crystal  space group  system  theory  remark  result  measured
orthorhombic germanium selenide  -  two-dimensional structure, 1 layer thick  LDA  -  electron affinity 3.8 eV  GeSe (Pnma): electron affinity 4.27 eV (ionisation energy less the band gap)
FeSe (iron(II) selenide)  P63/mmc, No. 194  (11-20) slab, 3.7 Å thick film  PBEsol  doubtful  net moment 0.5 μB/atom  -
ordered Ge0.875Si0.125  R3m, No. 160  neutral H interstitial (H(i)), 32-atom supercell, Si-rich conditions  revTPSS  doubtful: it includes the strain energy of another functional's geometry  defect formation energy 1.2 eV  -
SnHfS4  Imma, No. 74  -  r2SCAN  -  computed widest gap near the Fermi level 0.752 eV; computed gap between filled and empty levels 0.752 eV  -
CuO (cupric oxide)  P42/mmc, No. 131  Cl on the O site (Cl(O)), 1/16 substitution  LDA  doubtful  substitution energy 2.1 eV  -
HfZr2Ni3Sn3  Imm2  -  WC  -  computed band gap 0.5 eV  -
PbBa2As2(100)  Cmc21, No. 36  4.5 Å thick film  PBEsol  -  mean distance to the nearest neighbour 2.958 Å; distance between the film's outermost nuclei 4.789 Å; shortest distance between two atoms 2.853 Å  -
hexagonal gallium nitride  -  neutral O interstitial (O(i)), 36-atom supercell  HSE06@PBE  -  computed widest gap near the Fermi level 3.173 eV; computed gap between filled and empty levels 3.173 eV  undoped GaN (2H, P63mc): band gap 3.44 eV (direct)
GaAl5N6(10-10)  P31m, No. 157  14.1 Å thick film  PBE+D3  -  ionization energy 5.9 eV  -
rutile GeO2  P42/mnm  neutral Ge vacancy, 24-atom cell  PBE+D3(BJ)  doubtful: the moment doesn't fit the electron count, so bands are partly filled on this k-mesh  net spin moment of the cell 3.803 μB; largest spin moment on one atom 0.490 μB  -
rutile tin dioxide(001)  P42/mnm, No. 136  8.0 Å thick film  PBE0@PBE  -  ionization energy 8.2 eV  SnO2 (P42/mnm): ionisation energy 8.6 eV
black orthorhombic cesium lead triiodide  -  -  PBE  -  lattice constant a 10.90 Å; lattice constant b 4.890 Å; lattice constant c 18.20 Å; density 4.938 g/cm³; mean distance to the nearest neighbour 3.365 Å; mean distance from Pb to its 6 nearest neighbours 3.288 Å  a = 10.434, b = 4.79, c = 17.761 Å (293 K, diffraction, on the paper's own axes)
TiNaAgO3  C2/c, No. 15  -  AM05  -  hole mass (harmonic mean over directions) 1.903 m_e  -
GaCrS2Br2  Pmm2, No. 25  -  PBEsol  -  net moment 0.5 μB/atom  -
orthorhombic potassium niobate  -  neutral H interstitial (H(i)), 30-atom supercell, referenced to the pure elements  r2SCAN+rVV10  doubtful: it includes the strain energy of another functional's geometry  defect formation energy 0.4 eV  -
Li4H8O4Br3Cl  Pm, No. 6  Ni on the Li site (Ni(Li)) (site 3 of 3), doped with 25% nickel  PBEsol  -  lattice constant a 5.472 Å; lattice constant b 7.698 Å; lattice constant c 5.504 Å; mean distance from the doped site to its 2 nearest neighbours 2.013 Å; change in volume per atom -2.301 %  -
TiGe2O6  C2, No. 5  -  PBEsol+U  -  energy of mixing from GeO2 and TiO2 in the P3121 structure -5.304 meV/atom  -
3R-tungsten disulfide  R3m, No. 160  two-dimensional structure, 1 layer thick  PBE  doubtful: it includes the strain energy of another functional's geometry  energy of formation -0.9 eV/atom  -
ordered WS1.5Se0.5  Pm, No. 6  two-dimensional structure, 2-layer slab  HSE06@PBE  -  computed smallest direct gap 2.176 eV  -
PtRh  R-3m, No. 166  neutral H interstitial (H(i)), 32-atom supercell, Pt-rich conditions  PBEsol  -  defect formation energy 0.2 eV  -
ordered W0.75Mo0.25Se2  Pmm2, No. 25  -  HSE06  -  computed widest gap near the Fermi level 1.337 eV; computed gap between filled and empty levels 1.337 eV  -
Hf3S4Se2  P3m1, No. 156  -  optB88-vdW  -  computed widest gap near the Fermi level 0.498 eV; computed gap between filled and empty levels 0.498 eV  -
alpha-cadmium indium selenide  -  Cl on the Se site (Cl(Se)), 1/16 substitution  PBEsol  -  substitution energy 0.3 eV  -
beta-chromium(III) phosphate  -  -  PBEsol  not the ground state  largest spin moment on one atom 2.795 μB  ordered moment 2.55 μB (for Cr, 5 K, powder neutron diffraction)
MoRu  P-6m2  (11-20) surface, 8.2 Å film  PBEsol  -  mean distance to the nearest neighbour 2.570 Å; distance between the film's outermost nuclei 6.588 Å; shortest distance between two atoms 2.536 Å  -
ScTaO4 (scandium tantalate)  Pc, No. 7  -  PBEsol  -  lattice constant a 5.003 Å; lattice constant b 5.068 Å; lattice constant c 5.133 Å; density 7.494 g/cm³; mean distance to the nearest neighbour 1.996 Å; β of the conventional cell 99.30 °  -
ordered CsI0.5Br0.5  P4/mmm, No. 123  -  PBEsol  -  elastic Debye temperature 102.3 K  -
BiTaO4  I41/amd  (110) surface, 5.3 Å film  HSE06@PBE  -  computed band gap 4.6 eV  bulk BiTaO4 (P-1): band gap 3.06 eV (powder, UV-vis diffuse reflectance)
Sn2SSeTe2  P3m1, No. 156  Bi on the Te site (Bi(Te)) (site 1 of 2), 1/8 substitution  PBE+D3(BJ)  -  substitution energy 0.1 eV  -
Al4As2SbP  R3m, No. 160  -  PBE  -  computed widest gap near the Fermi level 0.413 eV; computed gap between filled and empty levels 0.413 eV  -
Ru2SrAs2(100)  I4/mmm, No. 139  8.3 Å thick film  r2SCAN+SOC  doubtful: it includes the strain energy of another functional's geometry  surface energy 1.5 J/m2  -
beta-Y2Si2O7  C2/m  (110) surface, 5.4 Å film  LDA  -  computed band gap 3.5 eV  -